r²SCAN run on LiNbO3-type MnTiO3, at 2 GPa finished: volume = 10.6 Å³ per atom [lab value: MnTiO3 (R-3) at ambient pressure: volume = 10.89 Å³/atom (diffraction)]
MACE-MPA-0 (machine-learned potential) run on cubic Mn3Ga [Fm-3m, No. 225], +3% [110] uniaxial strain finished: strain energy Es = 5.313 meV per atom, uniaxial stress σ (positive in tension) = 4.846 GPa
GFN1-xTB (tight binding) run on ordered NbMoS2.5Se1.5 [P3m1, No. 156] (remark: doubtful: it relaxed to a cell whose proportions differ from the given one's by over 8%) finished: average DOS within approximately ±0.4 eV of the Fermi level = 0.522 states/eV per atom
PBE run on Ni [Fm-3m, No. 225] finished: average DOS within approximately ±0.2 eV of the Fermi level = 1.660 states/eV per atom, ⟨vF⟩ = 2.860 10⁵ m/s, degree of spin polarisation around EF = -79.17 %, arithmetic mean of the Voigt and Reuss shear moduli = 96.13 GPa, Young's modulus E in the Hill approximation = 248.6 GPa, c11 = 280.7 GPa [lab value: shear modulus = 77 GPa (approximate), Young's modulus = 207 GPa (bulk), C11 = 250 GPa (298 K)]
MACE-MPA-0 (machine-learned potential) run on Ti2Sn3O10 [P42/mnm] finished: formation energy per atom = -2.34 eV atom⁻¹
LDA run on I6 Pb2 Sn1 [P-3m1, No. 164] (remark: without LO-TO splitting) finished: highest-frequency Γ mode without LO–TO splitting = 158 1/cm
PBE run on Ca1 Si2 Zn2 [P4/nmm, No. 129] finished: calculated band-gap energy = 0.00 eV
r²SCAN run on olivine Mg2SiO4, -1.6% [100] uniaxial strain finished: hole effective mass (harmonic mean over directions) = 2.075 mₑ, strain energy Es = 1.666 meV per atom, uniaxial stress σ (positive in tension) = -2.989 GPa
rev-vdW-DF2 run on Cd2 I3 P3 Si2 [Cm, No. 8] finished: shortest Si–X distance (X in the first shell) = 2.358 angstrom, maximum distance from Si to its first-shell neighbors = 2.679 angstrom
PET-OMAD-S (machine-learned potential) run on Pb6SSe2Te3 [C2] finished: formation energy per atom = -0.44 eV atom⁻¹
PET-MAD-S 1.6 (machine-learned potential) run on C1 N2 Ta2 V1 [P3m1, No. 156] finished: volume = 10.3 Å³ per atom
PBE run on Ga1 Sb1, two-dimensional structure finished: lowest q = 0 optical phonon frequency ν_opt (minus sign if imaginary) = -99.32 1/cm
MACE-MPA-0 (machine-learned potential) run on ordered PbSe0.5Te0.5 [P-4m2, No. 115] (remark: without LO-TO splitting) finished: highest-frequency Γ mode without LO–TO splitting = 117 1/cm
PET-OMat-S (machine-learned potential) run on Cd2SeTe [P3m1] (remark: without LO-TO splitting) finished: highest-frequency Γ mode without LO–TO splitting = 162 1/cm
PBEsol run on Hg4 S3 Te3 Zn2 [P3m1, No. 156], cell parameters taken from Cd2Hg4S3Te3 finished: mean nearest-neighbour (NN) spacing = 2.617 angstrom, mean distance d_avg of the 4 nearest atoms from the Zn site = 2.573 angstrom
Stillinger-Weber (force field) run on ordered Cd0.5Hg0.5Se [P3m1, No. 156], +1.5% [1-100] uniaxial strain finished: strain energy Es = 1.280 meV per atom, uniaxial stress σ (positive in tension) = 0.983 GPa
PBE run on Ge2 Ni3 Sr1 [P63/mmc, No. 194] finished: total magnetic moment per atom = 0.00 Bohr magnetons per atom
GFN1-xTB (tight binding) run on Si2 Sn1 [I-4m2, No. 119] finished: volume = 25.1 Å³ per atom
PBE0@PBE run on Mg1 Pb2 Se2 Te1 [Imm2, No. 44] finished: calculated band-gap energy = 1.67 eV
TPSS run on Nb1 S3 Te1 W1 [P3m1, No. 156] finished: average DOS within approximately ±0.2 eV of the Fermi level = 0.705 states/eV per atom
rev-vdW-DF2 run on Al1 As2 B3 N2 [Pmm2, No. 25] finished: hole effective mass (harmonic mean over directions) = 0.293 mₑ
LDA run on F12 Ge1 K2 W1 [Cmmm, No. 65], cell parameters taken from K2SnWF12 finished: mean nearest-neighbour (NN) spacing = 1.900 angstrom, mean distance d_avg of the 6 nearest atoms from the Ge site = 1.811 angstrom
PBE+D3(BJ) run on Ga1 Nb1 Se4 [P2/m, No. 10] finished: volumetric mass density = 5.989 g/cm³, mean nearest-neighbour (NN) spacing = 2.558 angstrom, a = 5.814 angstrom, b = 3.501 angstrom, c-axis length = 6.520 angstrom, angle between the a and c axes of the conventional cell = 91.17 °
PBEsol run on As1 Br1 Hg2 [P3m1, No. 156] finished: average DOS within approximately ±0.2 eV of the Fermi level = 0.143 states/eV per atom